monoclinic SnAc3Se2 in C2/c | r2SCAN+rVV10 | density: 7.73 g/cm³ | ΔE vs. competing phases: -8 meV/atom | cohesive energy per atom: 5.18 eV/atom | density of states at the Fermi level: 0.32 per eV per atom
tetragonal Nb2Ti2SrO6 in P4/mmm | r2SCAN+U | density: 5.74 g/cm³ | ΔE vs. competing phases: 51 meV/atom | density of states at the Fermi level: 0.15 per eV per atom
tetragonal InAg2BS4 in I-4 | r²SCAN | calculated electronic band gap: 1.46 eV
triclinic Sc3AuO6 in P-1 | HSE | calculated electronic band gap: 3.53 eV
orthorhombic MgNa2Br4(201) slab in Cmmm | r2SCAN+rVV10 | E_vac − E_VBM: 6.85 eV
monoclinic Ni5Sc2B4 in C2/m | r²SCAN | net spin moment: 0.00 μ_B/atom
orthorhombic Tm2SrS4 in Pnma | r2SCAN, without spin-orbit coupling, over all directions | electron effective mass: 0.50 m_e
tetragonal Mo2ThGe2C(001) slab in P4/mbm | r2SCAN+rVV10 | γ_surf: 1.81 J m-2
wurtzite lithium chloride | HSE06+D3 | net spin moment: 0.00 μ_B/atom
tetragonal AlHf4Si in P4/mcc | r²SCAN | density: 10.99 g/cm³ | ΔE vs. competing phases: 20 meV/atom | cohesive energy per atom: 6.17 eV/atom | density of states at the Fermi level: 0.63 per eV per atom
orthorhombic GaCo6Mn5 in Immm | r²SCAN | density: 8.45 g/cm³ | ΔE vs. competing phases: 51 meV/atom | cohesive energy per atom: 4.09 eV/atom | density of states at the Fermi level: 0.56 per eV per atom
orthorhombic MgGdCsS3 in Cmcm | HSE | calculated smallest direct band-gap energy Eg,dir: 3.92 eV | calculated band-gap energy (incl. SOC): 3.75 eV
hexagonal In4Ni2Sc3 in P-6 | BEEF-vdW | formation enthalpy: -0.43 eV/atom
trigonal HgAg2Mg3 in P-3m1 | r2SCAN+rVV10 | average surface energy γ_avg of the Wulff particle: 1.014 J m-2 | flatness of the Wulff polyhedron: 1.02 | particle elongation (Gibbs–Wulff construction): 1 | equilibrium morphology sphericity: 0.94 | nanoparticle formation energy (size 5 nm): -0.065 eV/atom
Hf2S in P63/mmc, (0001) surface | r2SCAN+rVV10 | work function Φ: 4.99 eV
orthorhombic TaGe(210) slab in Pnma | r²SCAN | work function Φ: 4.42 eV
orthorhombic Ni6SiB2 in Immm, Mg interstitial (Mg_i) | r²SCAN (remark: with the framework broken) | binding energy of an extra magnesium atom to the host lattice: -3.21 eV
Ti2Nb3B6 in Cmmm | r²SCAN | incompressibility: 259 GPa
famatinite (Cu3SbS4) | r2SCAN+rVV10 | incompressibility: 81 GPa
tetragonal In2CdGeN4 in I-42m | HSE06+D3 | calculated smallest direct band-gap energy Eg,dir: 1.30 eV | calculated band-gap energy (incl. SOC): 1.30 eV | density: 7.04 g/cm³ | ΔE vs. competing phases: 35 meV/atom
monoclinic Ir3Ru3Ce2B4(001) slab in P2/m | r²SCAN | γ_surf: 2.42 J m-2
Fe19Si12O48 in P-1 | r2SCAN+U | volume per atom: 11.0 Å³/atom
La5Pb2Sb in Pbam, (100) surface | r2SCAN+rVV10 | work function Φ: 2.44 eV
hexagonal Ta7InO19 in P-6c2, Mg interstitial (Mg_i) | the study of a defect (r2SCAN, against HSE06's band edges, with one trapped carrier's self-interaction removed) | ΔHf of the defect at EF = E_VBM + Eg/2 in its most favorable growth limit: -1.72 eV | ΔEf of the interstitial (EF at mid-gap, μ of the pure element): -4.98 eV
monoclinic GaTe in C2/m | HSE | calculated smallest direct band-gap energy Eg,dir: 1.70 eV; vs experiment: band gap 1.66 eV (monoclinic layered, photoluminescence)
tetragonal PtCo4(121) slab in I4/m | r²SCAN | γ_surf: 2.00 J m-2
orthorhombic Cu4LaSr in Pmmm | r²SCAN | modulus of elasticity in shear: 17 GPa | E-modulus: 47 GPa
tetragonal InAg5Ba in I-4m2 | r²SCAN | volume per atom: 21.9 Å³/atom
orthorhombic Sn3La6O2 in Cmmm | r2SCAN+rVV10 | surface energy for the energetically favored orientation and termination: 0.84 J m-2
tetragonal ZnHfGe2 in P4/nmm | r²SCAN | modulus of elasticity in shear: 69 GPa | E-modulus: 173 GPa
hexagonal NbSnS2 in P63/mmc | r²SCAN | formation enthalpy: -0.98 eV/atom
orthorhombic PdS2 in Pbca | r2SCAN+rVV10 | volume per atom: 19.1 Å³/atom; vs experiment: volume 18.99 Å³/atom (diffraction)